monoclinic W₃S₅Se (Cm) (+1% isotropic strain within the (001) plane) was studied in GFN1-xTB (tight binding), where its calculated energy gap equals 1.6 eV.
Within GGA-PBEsol, rhombohedral BiLiO₃ (R3̄c) (-3% isotropic strain within the (0001) plane) is found to have a calculated Eg (direct) of 0.903 eV. When unstrained BiLiO3 (Pccn) is measured, the optical gap is 1.7 eV (diffuse reflectance).
spinel CdAl2S4 (Fd-3m) was studied in B3LYP, where its calculated Eg (direct) equals 4.018 eV. When CdAl2S4 (I-4) is measured, the optical gap is 3.94 eV (assuming a direct transition, at 85 K, from optical transmittance and reflectance, on a single crystal).
Within GGA-PBE, orthorhombic CuCsCl₂ (Cmcm) is found to have a ρ of 3.891 g/cm^3, an avg. NN distance rNN of 2.593 Å, a lattice parameter along the a axis of 4.147 Å, a lattice parameter b of 18.34 Å, a lattice constant c of 6.001 Å and an average of the 5 shortest interatomic distances from the Cu site of 2.644 Å.
ZrAlInC (P-6m2) was studied in GGA-PBEsol, where its formation energy from the elements equals -0.3 eV atom⁻¹.
Within HSE06@PBE, orthorhombic GeSi₂O₆ (C222) (-1% isotropic strain within the (001) plane) is found to have a calculated energy gap of 6.6 eV.
In2GaS3 (Immm) was studied in GGA-PBE, where its density of electronic states g(E) within roughly 0.2 eV on either side of the Fermi level equals 0.315 states/eV per atom.
Within GGA-PBE, rhombohedral ZrAl₂BaO₆ (R32) (at 4 GPa) is found to have a volume per atom of 11 Å³ per atom.